{"formula": "alpha-Ta2C", "sg": "P-3m1", "case": "+2.4% biaxial strain in the (0001) plane", "xc": "GGA-PBEsol", "volume [Å³ per atom]": 14, "lab value": "unstrained Ta2C (P-3m1): volume 13.77 Å³/atom (293 K, diffraction)"}
{"formula": "Ge2 Sb1 Sc1 Se5", "case": "2D form, in-plane strain: -2%, biaxial", "xc": "GGA-PBEsol", "mean distance to the nearest neighbour [Å]": 2.707, "height between the outermost atoms [Å]": 13.21, "shortest distance from Se to its first shell of neighbours [Å]": 2.586, "longest distance from Se to its first shell of neighbours [Å]": 2.963}